| Compound | Space group | Functional | Remark | Result | measured |
|---|---|---|---|---|---|
| CeGa2 | P6/mmm | DFT-r2SCAN | - | total magnetic moment per atom 0.35 μB per atom | saturation moment per atom = 0.4667 μB |
| ScRh6SiP3 | P-6 | DFT-r2SCAN | - | average Bader volume of Sc 10.6 Å^3; average Bader volume of Rh 15.4 Å^3; average Bader volume of Si 9.7 Å^3; average Bader volume of P 13.9 Å^3 | - |
| Ti2FeB2 | P4/mbm | DFT-r2SCAN | metallic, and in good metals electrons carry most of the heat | B/G 1.17; vl 9.24 km/s; transverse acoustic velocity 5.84 km/s; average elastic wave velocity vm 6.43 km/s; Debye temp. 881 K; glass limit of κ_lat 2.5 W/m·K | - |
| Lu6RuO12 | R-3 | DFT-r2SCAN | - | O 2p PDOS per atom integrated over occupied states 4.9; DOS-weighted average of E − EF over occupied O 2p states -2.39 eV | - |
| rosiaite-type lead metaantimonate | - | DFT-r2SCAN | - | hole effective mass mh* in the (001) plane 0.93 m_0; c-axis hole effective mass 0.52 m_0 | - |
| V3S5 | P-1 | DFT-r2SCAN | - | ⟨q_Bader⟩(V) 1.54 e; ⟨q_Bader⟩(S) -0.93 e | - |
| Ni3Co3Te8 | R-3m | DFT-r2SCAN | - | D(EF) 0.42 per eV per atom | - |
| Ga5Al4 | I4/mmm | DFT-r2SCAN | - | ωp 10.89 eV; rms Fermi velocity ⟨v_F²⟩^(1/2) 14.3 ×10⁵ m/s; product of resistivity and mean free path 6.23 ×10⁻¹⁶ Ω m²; lowest Drude plasma frequency 10.85 eV; ωp,max 10.91 eV; electrical resistivity times electron mean free path (ρ·λ) for transport along the best axis 6.16 ×10⁻¹⁶ Ω m² | - |
| La4Co3RuSi4 | P-4m2 | DFT-r2SCAN | - | ρλ along the worst axis 67.6 ×10⁻¹⁶ Ω m² | - |
| Mg5Au4Sn | P4/mmm | DFT-r2SCAN | metallic, and in good metals electrons carry most of the heat | B/G 3.67; vl 3.38 km/s; transverse acoustic velocity 1.51 km/s; average elastic wave velocity vm 1.70 km/s; Debye temp. 191 K; glass limit of κ_lat 0.50 W/m·K | - |
| Y4Au3Sn | Pmm2 | DFT-r2SCAN | - | ⟨q_Bader⟩(Y) 1.72 e; ⟨q_Bader⟩(Au) -1.79 e; ⟨q_Bader⟩(Sn) -1.48 e | - |
| BaPd3Ag9 | C2/m | DFT-r2SCAN | - | Im ε_inter at ħω = 3 eV 7.6; Im ε_inter at ħω = 5 eV 3.9 | - |
| C7H14O2Cl2 | P1 | r²SCAN+rVV10 | - | E_form -0.36 eV/atom | - |
| K3NaZn2F9 | P-3m1 | DFT-r2SCAN | - | calculated energy gap 0.00 eV | - |
| bismuth diselenide | C2/m | r²SCAN+rVV10 | - | density of states effective mass for electrons 0.51 m_0; Nc at 300 K 9.2e+18 per cm³; gap to the next-higher conduction band 1.85 eV; hole eff. mass 0.50 m_0; hole DOS effective mass 0.97 m_0; effective density of states in the valence band at 300 K 2.4e+19 per cm³ | - |
| Tl3PrPm2Te6 | C2/m | r²SCAN+rVV10 shifted to the HSE06 gap | 4f levels left out | calculated absorption onset energy minus bandgap 1.27 eV; direct absorption edge (α = 10 μm⁻¹) 2.76 eV; direct-transition absorption coefficient α(589 nm) 0.092 per μm; maximum theoretical PV efficiency for a 0.5-micrometer-thick absorber (direct absorption only) 6.0 % | - |